DFT results

Ga2Se2S [Cm] was studied in r²SCAN+D3(BJ)-ATM, where its volume equals 22 Å3/atom.
ordered In0.75Ga0.25Sb0.25As0.75 [Amm2] was studied in PET-OMat-S (machine-learned potential), where its volume equals 30 Å3/atom.
Hf2Ta3Pt [R-3m] was studied in PET-OMat-S (machine-learned potential), where its volume equals 19 Å3/atom.
Within DFT-HSE06, Ga2Al3BN2As4 [Cm] is found to have a volume of 17 Å3/atom.
ordered FrBa0.5Sr0.5F3 [Fm-3m] ((111)-plane biaxial strain: +2%) was studied in HISS, where its volume equals 24 Å3/atom.
Ra3Sr2CaSe3Te3 [Cm] was studied in AM05, where its volume equals 37 Å3/atom.
Mg2SrS3 [P-3m1] was studied in MACE-MPA-0 (machine-learned potential), where its volume equals 21 Å3/atom.
CsRbThBaS4 [P2/m] was studied in r²SCAN+SOC, where its volume equals 33 Å3/atom.
LiNbO3-type MgSnO3 was studied in DFT-r2SCAN, where its volume equals 11 Å3/atom.
Ta4Ga2CN [P-3m1] was studied in TPSS, where its volume equals 14 Å3/atom.
Within PET-OMat-S (machine-learned potential), Y2Rh2In [Immm] is found to have a volume of 22 Å3/atom.
Within DFT-HSE06, KLu2FeSe6 [R-3] is found to have a volume of 29 Å3/atom.
Within DFT (LDA), Rb2H2Te [C2/c] is found to have a volume of 28 Å3/atom.
Hf2ZrS2Se4 [C2/m] was studied in r²SCAN+D3(BJ), where its volume equals 24 Å3/atom.
MgAl2O4 spinel [Fd-3m] (+1% uniaxial strain along [110]) was studied in DFT-PBEsol, where its volume equals 10 Å3/atom. Experiment gives unstrained MgAl2O4 (Fd-3m) a volume of 9.42 Å³/atom (diffraction).
ZrTiCSe [R3m] was studied in DFT-r2SCAN, where its volume equals 15 Å3/atom.